r²SCAN run on Mo3W2Pd2N3 (P3m1, #156) finished: theoretical density = 12.36 g/cm^3, cohesion energy = 5.83 eV per atom, N(E_F) = 0.54 per eV per atom
HSE run on Cd8Te7Se (F-43m) finished: calculated bandgap = 1.4 eV
HSE run on Hg3Ba5O (P4/nmm, #129) finished: calculated bandgap = 0.0 eV
r2SCAN+rVV10 run on HfY2Ca2Si3O13(001) slab (P-1, #2) finished: EA (semi-local DFT) = 0.62 eV, ionisation energy I at the semilocal level = 5.27 eV
HSEsol run on Fr2Si4O9 (P6_3/m, #176) finished: formation energy = -2.7 eV per atom
HSE run on GaTlTe2 (C2/c, #15) finished: calculated bandgap = 0.9 eV; vs experiment: GaTlTe2 (I4/mcm): band gap = 0.84 eV (thermal gap from electrical transport)
r²SCAN run on CoNiGa2 (Fm-3m) finished: theoretical density = 8.94 g/cm^3, decomposition energy (negative if stable) = 33 meV per atom, cohesion energy = 4.05 eV per atom, N(E_F) = 0.23 per eV per atom
r2SCAN+U run on Fe12SbO32P7 (P1, #1) finished: net magnetic moment μ = 0.0 μ_B/atom